First-principles data

With HSE06, we obtain for Nb3Co2Ga3 (P-62m) a theoretical energy gap of 0.00 eV.

With r2SCAN0, we obtain for HfSiO4 (P-42_1m) a theoretical energy gap of 5.95 eV. As measured, HfSiO4 (amorphous) has a band gap of 6.0 eV.

Calculations on CsLuTeSe (R3m) with PBEsol yield a G_Hill of 20.63 GPa, a Young's modulus (Voigt–Reuss–Hill average) of 51.67 GPa, an elastic constant C11 of 58.75 GPa, an elastic constant C12 of 20.87 GPa and an elastic constant C13 of 20.62 GPa.

Calculations on Mg3Zn3S2Te3Se (Cm) with HSE06 yield a harmonic mean of the directional hole effective masses of 0.529 m₀ and an alloy formation enthalpy from the Cm parent compounds Mg3Zn3S2Te4 and Mg3Zn3S2Se4 of 16.47 meV/atom.

Calculations on Mg2SiO4 (P-3m1) (+1.5% biaxial strain in the (0001) plane, other dimensions held) with PET-OMat-S (machine-learned potential) yield a strain energy per atom of 3.456 meV/atom and an average in-plane stress (tensile positive) of 3.299 GPa.

With PBEsol, we obtain for NiAl2 (Immm) a bulk modulus B of 134 GPa.

Calculations on BeTe (F-43m) (+6.75% shear strain between [110] and [001]) with GFN1-xTB (tight binding) yield a strain energy per atom of 22.74 meV/atom and a shear stress component of 5.063 GPa.

With HSE12, we obtain for Ag2ZnSiO4 (Pc) (-0.5% uniaxial strain along [001]) a theoretical Eg^dir of 2.806 eV, a strain energy per atom of 0.090 meV/atom and a σ (uniaxial, tension positive) of -0.414 GPa.

Calculations on CsRbAu2Br2F4 (Cm) with PBEsol yield a bulk modulus B of 9 GPa.

Calculations on Ti2Pb (P6_3/mmc) with PBEsol yield a G_Hill of 52.53 GPa, a Young's modulus (Voigt–Reuss–Hill average) of 136.9 GPa, an elastic constant C11 of 195.1 GPa, an elastic constant C12 of 109.0 GPa, an elastic constant C13 of 45.59 GPa and an elastic constant C33 of 251.8 GPa.

With vdW-DF3-opt2, we obtain for Ti4WNi3 (P4/mmm) a V/N of 13.9 Å³ per atom.

With PBEsol, we obtain for LuC3O6H3 (R3m) a lowest zone-centre optic mode frequency (negative when imaginary) of 141.5 cm^-1, a mean clamped-ion dielectric constant of 3.236, a zero-frequency electronic refractive index (directional average) of 1.799 and a linear birefringence (e-ray index minus o-ray index) of -0.008.

With PBEsol, we obtain for AlPS2Te2 (P1) (remark: doubtful) a mean clamped-ion dielectric constant of 9.232 and a zero-frequency electronic refractive index (directional average) of 3.038.

Calculations on Zr6Mn2FeRh3 (Cmmm) with vdW-DF-cx (remark: doubtful: it includes the strain energy of another functional's geometry) yield a formation energy from the elements of -0.51 eV per atom.

Calculations on NiPt3 (Pm-3m) (on the lattice of TaPt3) with PBEsol yield a lowest zone-centre optic mode frequency (negative when imaginary) of 96.07 cm^-1.

With SCAN0, we obtain for In3AlN4 (Cm) a theoretical Eg^dir of 2.036 eV.

With PBEsol, we obtain for ZrPtCu2 (Cmcm) a D_calc of 11.35 g cm⁻³, a mean distance to the closest neighbouring atom of 2.566 angstrom, a unit-cell parameter a of 5.306 angstrom, a b-axis length of 10.78 angstrom, a unit-cell parameter c of 4.228 angstrom and a ⟨d⟩ from the Cu site to its 12 NNs of 2.791 angstrom.

Calculations on SrSnN2O8 (C2/m) with r2SCAN+D3(BJ)-ATM (remark: without LO-TO splitting) yield a top zone-centre optical mode of 1095 cm^-1.

With PET-OMat-S (machine-learned potential), we obtain for K2NiF4-type Sr2VO4 a lowest zone-centre optic mode frequency (negative when imaginary) of 121.3 cm^-1.

With PBEsol, we obtain for MnGa (P213) a V/N of 13.0 Å³ per atom.

Calculations on IrSbSe (Pmn2_1) with LAK yield a theoretical Eg^dir of 1.366 eV.

With HSE06, we obtain for wolframite-type GaTaO4 (P2/c) (-2.4% biaxial strain in the (001) plane) a unit-cell parameter a of 4.486 angstrom, a b-axis length of 5.438 angstrom, a unit-cell parameter c of 5.061 angstrom, a D_calc of 8.465 g cm⁻³, a mean distance to the closest neighbouring atom of 1.907 angstrom and a shortest Ta–neighbor distance in the first coordination shell of 1.886 angstrom. As measured, GaTaO4 (P2/c) has a = 4.593, b = 5.569, c = 4.965 Å (298 K, synchrotron powder XRD, on the paper's own axes).

Calculations on Ba2SrV2O8 (R-3m) with PBEsol yield an elastic constant C13 of 62.18 GPa, an elastic constant C33 of 178.3 GPa, an elastic constant C44 of 31.77 GPa, a Poisson's ratio νH in the Hill approximation of 0.323, a polycrystalline longitudinal sound velocity of 5.001 km s⁻¹ and a polycrystalline shear wave velocity of 2.556 km s⁻¹.

With PET-OMat-S+D3(BJ) (machine-learned potential), we obtain for HfSnS4 (P3m1) (+1.5% uniaxial strain along [1-100]) a strain energy per atom of 1.978 meV/atom and a σ (uniaxial, tension positive) of 1.885 GPa.

Calculations on MgCdZn2S4 (Cm) with r²SCAN yield an average distance between S and its 4 nearest neighbours of 2.418 angstrom.

Calculations on Ru4Ni2Al5Ga (I4/mmm) with PBEsol yield a D_calc of 7.864 g cm⁻³, a mean distance to the closest neighbouring atom of 2.539 angstrom, a unit-cell parameter a of 4.204 angstrom, a unit-cell parameter c of 17.36 angstrom, an average distance between Al and its 14 nearest neighbours of 2.716 angstrom and an average distance between Ga and its 14 nearest neighbours of 2.747 angstrom.

Calculations on HfIn6 (Fm-3m) with r²SCAN yield a D_calc of 8.226 g cm⁻³, a mean distance to the closest neighbouring atom of 3.140 angstrom, a unit-cell parameter a of 8.881 angstrom and a ⟨d⟩ from the Hf site to its 12 NNs of 3.140 angstrom.

Calculations on TiW4 (I4/m) with MACE-MPA-0 (machine-learned potential) yield a lowest zone-centre optic mode frequency (negative when imaginary) of 146.6 cm^-1.

Calculations on Ga2SbSe (P4/mmm) with r²SCAN (remark: doubtful) yield a mean magnitude of the group velocity on the Fermi surface of 9.643 10⁵ m/s.

Calculations on SrSnSO6 (P312) with LDA yield a CBM effective mass of 0.42 m₀.

Calculations on CuInSe2 (P-4m2) with r²SCAN yield a D_calc of 5.678 g cm⁻³, a mean distance to the closest neighbouring atom of 2.473 angstrom, a unit-cell parameter a of 4.126 angstrom, a unit-cell parameter c of 5.778 angstrom and a minimum pair distance r_min around Cu sites of 2.425 angstrom. In the lab, CuInSe2 (chalcopyrite, I-42d) shows a density of 5.77 g/cm³.

Calculations on MgHf3P4 (Pm-3m) with MACE-MPA-0 (machine-learned potential) yield a formation energy from the elements of -1.11 eV per atom.